{"formula": "corundum (alumina)", "xc": "DFT-r2SCAN", "rigidity modulus [GPa]": 165, "modulus of elasticity [GPa]": 407, "observed": "shear modulus = 162 GPa (α (corundum), ceramic, 99.9% pure), Young's modulus = 386 GPa (ceramic, sintered)"}
{"formula": "orthorhombic Ge1 Rh1 Zr1", "sg": "Pnma", "xc": "DFT-r2SCAN", "rigidity modulus [GPa]": 87, "modulus of elasticity [GPa]": 224}
{"formula": "Mn3FeP4", "sg": "Pm", "xc": "DFT-r2SCAN", "rigidity modulus [GPa]": 123, "modulus of elasticity [GPa]": 280}
{"formula": "monoclinic Hf3 Ni1 Si3", "sg": "C2/m", "xc": "DFT-r2SCAN", "rigidity modulus [GPa]": 100, "modulus of elasticity [GPa]": 252}
{"formula": "zinc blende gallium bismuthide", "xc": "r²SCAN+rVV10", "rigidity modulus [GPa]": 24, "modulus of elasticity [GPa]": 61}
{"formula": "MnAl3", "sg": "I4/mmm", "xc": "DFT-r2SCAN", "rigidity modulus [GPa]": 73, "modulus of elasticity [GPa]": 168}
{"formula": "Sr2PdSn6", "sg": "P-3m1", "xc": "DFT-r2SCAN", "rigidity modulus [GPa]": 21, "modulus of elasticity [GPa]": 55}
{"formula": "monoclinic Ni5 O6", "sg": "C2/m", "xc": "DFT-r2SCAN", "rigidity modulus [GPa]": 86, "modulus of elasticity [GPa]": 220}
{"formula": "chalcopyrite MgSnAs2", "sg": "I-42d", "xc": "DFT-r2SCAN", "rigidity modulus [GPa]": 25, "modulus of elasticity [GPa]": 65}
{"formula": "monoclinic Eu1 Ru1 Si2", "sg": "P21/m", "xc": "DFT-r2SCAN", "rigidity modulus [GPa]": 63, "modulus of elasticity [GPa]": 159}
{"formula": "tetragonal As1 Ge3 La2 Pd4", "sg": "P4mm", "xc": "DFT-r2SCAN", "rigidity modulus [GPa]": 44, "modulus of elasticity [GPa]": 118}
{"formula": "Sc2O3", "sg": "R-3c", "xc": "DFT-r2SCAN", "rigidity modulus [GPa]": 89, "modulus of elasticity [GPa]": 231, "observed": "Sc2O3 (Ia-3): shear modulus = 90.52 GPa (sonic resonance), Young's modulus = 229 GPa (powder, sonic resonance)"}
{"formula": "Zn2PN3", "sg": "Cmc21", "xc": "r²SCAN+rVV10", "rigidity modulus [GPa]": 104, "modulus of elasticity [GPa]": 266}
{"formula": "cubic Cd1 Hf1 Zn4", "sg": "F-43m", "case": "spin-unpolarized", "xc": "DFT-r2SCAN", "rigidity modulus [GPa]": 22.6, "modulus of elasticity [GPa]": 63.2}
{"formula": "tetragonal As1 B2 P1", "sg": "I-42d", "xc": "r²SCAN+rVV10", "rigidity modulus [GPa]": 155, "modulus of elasticity [GPa]": 351}
{"formula": "BaSc2Te4", "sg": "Pnma", "xc": "DFT-r2SCAN", "rigidity modulus [GPa]": 26, "modulus of elasticity [GPa]": 65}